crystal; symmetry; case; functional; remark; result; experiment
GaAlNP; P3m1; -0.75% uniaxial strain along [11-20]; DFT-PBEsol; -; average volume per atom 15.1 Å³/atom; -
AsSeZn; P-3m1; -; DFT-r2SCAN; -; average volume per atom 26.2 Å³/atom; -
Cu2InAlSe4; I-4; -0.75% biaxial strain in the (001) plane; DFT-HSE06; -; average volume per atom 23.2 Å³/atom; -
BiGe₂Sr; P4/mmm; -; PET-MAD-S 1.6 (machine-learned potential); -; "Voigt–Reuss–Hill shear modulus 20.61 GPa; Young's modulus (Voigt–Reuss–Hill average) 54.18 GPa; elastic stiffness c11 66.85 GPa; elastic stiffness c12 36.96 GPa; elastic stiffness c13 39.67 GPa; elastic stiffness c33 72.15 GPa"; -
C₄MoW₃; Cmm2; -; DFT-PBEsol; -; E_form -0.24 eV atom⁻¹; -
Ba₂SrZn₂; P-3m1; -; DFT-HSE06; -; B_0 14 GPa; -
InO₄Ta; Cmmm; -; DFT-HSE06; without LO-TO splitting; highest phonon wavenumber at q = 0 (without LO–TO splitting) 822 cm⁻¹; InO4Ta (P2/c): highest zone-centre phonon 829 cm⁻¹ (powder, Raman scattering)
NbSi₂W; P4mm; -; DFT-PBEsol; -; "elastic stiffness c13 166.2 GPa; elastic stiffness c33 379.0 GPa; elastic stiffness c44 142.3 GPa; direction-averaged ω_p 3.997 eV; intraband plasma energy for polarisation parallel to the basal plane 4.602 eV; Drude plasma frequency for light polarized along c 2.359 eV"; -
Cu₅Rh; Cmmm; -; r2SCAN+SOC; -; calculated energy gap 0.00 eV; -
KLa2NbO6; C2/m; +3% biaxial strain in the (010) plane; Hartree-Fock; without LO-TO splitting; highest phonon wavenumber at q = 0 (without LO–TO splitting) 851 cm⁻¹; -
SrO2; Immm; on the lattice of CaO2; optB88-vdW; without LO-TO splitting; highest phonon wavenumber at q = 0 (without LO–TO splitting) 885 cm⁻¹; unstrained SrO2 (I4/mmm): highest zone-centre phonon 865 cm⁻¹ (powder, Raman)
1T-HfS₂; -; +3% uniaxial strain along [1-100]; MACE-MPA-0+D3(BJ) (machine-learned potential); -; "E(ε) − E(0) 8.377 meV per atom; uniaxial stress (tension positive) 4.086 GPa"; -
Bi₂CaO₆Zr; R-3; -; DFT-HSE06; -; calculated energy gap 3.80 eV; -
Ba₂In₂O₅; P4/mmm; -; DFT-PBEsol; -; minimum optical phonon frequency ω_min at the Γ point (imaginary modes negative) 45.97 cm⁻¹; -
Ga2Al2N3As; P3m1; +3% biaxial strain in the (0001) plane; PET-MAD-S 1.6 (machine-learned potential); -; "E(ε) − E(0) 18.33 meV per atom; mean in-plane stress (negative in compression) 7.190 GPa"; -
CaLi₂Rb₂Se₄Zn; C222; -; r2SCAN+D3(BJ)-ATM; -; static relative permittivity 9.3; -
AgAlHg₂Te₄; I-42m; at 3 GPa; PET-OMat-S (machine-learned potential); -; minimum optical phonon frequency ω_min at the Γ point (imaginary modes negative) 17.21 cm⁻¹; -
HfZrIr2As2; P-4m2; -; PBEsol+U; -; "elastic stiffness c44 73.83 GPa; Voigt-Reuss-Hill Poisson ratio ν_VRH 0.335; speed of sound (longitudinal, polycrystalline) 4.680 km s⁻¹; transverse wave speed c_T in a polycrystalline solid 2.330 km s⁻¹; Θ_D (elastic) 293.2 K"; -
I₄NaRb₂Tl; P2/m; -; r2SCAN+rVV10+SOC; -; E_form -1.55 eV atom⁻¹; -
SnVZr; P4/nmm; -; PBEsol+DMFT; -; "largest persistent d-electron local moment in the paramagnet 0.285 Bohr magnetons; largest equal-time local magnetic moment of any d shell 1.945 Bohr magnetons; quasi-particle mass in units of the bare band mass 1.276"; -
NiRhAl2; P3m1; -; rSCAN; -; "average DOS within approximately ±0.2 eV of the Fermi level 0.567 states/eV per atom; average v_F 4.210 10⁵ m/s"; -
Si; C2/m; -; vdW-DF2; -; calculated E_g^dir 0.833 eV; Si (Fd-3m): smallest direct gap 3.4 eV (298 K, at Γ)
Pb₃S₂Te; P-3m1; -; DFT-r2SCAN; -; average volume per atom 29.2 Å³/atom; -
Al₂BGaP₄; Pm; -; r2SCAN+SOC; -; average volume per atom 18.0 Å³/atom; -